DFT results

DFT-r2SCAN run on Ni4SnZr (space group #216) finished: rms Fermi velocity = 2.15 10⁵ m/s, Drude plasma frequency for E ∥ a = 2.77 eV, plasma frequency along the b axis = 2.77 eV, intraband plasma frequency for c-axis polarisation = 2.77 eV
DFT-HSE06 run on GeO4V (space group #63) finished: average volume per atom = 11 Å³/atom
r²SCAN+rVV10 run on germanium diiodide (GeI2) (space group #70) finished: E_f = -0.3 eV atom⁻¹; vs observed: GeI2 (P-3m1): formation enthalpy = -77.83 kJ/mol (powder, 298 K, solution calorimetry)
DFT-r2SCAN run on Fe3InN (space group Pm-3m), (100) surface finished: γ_surf = 1.1 J/m²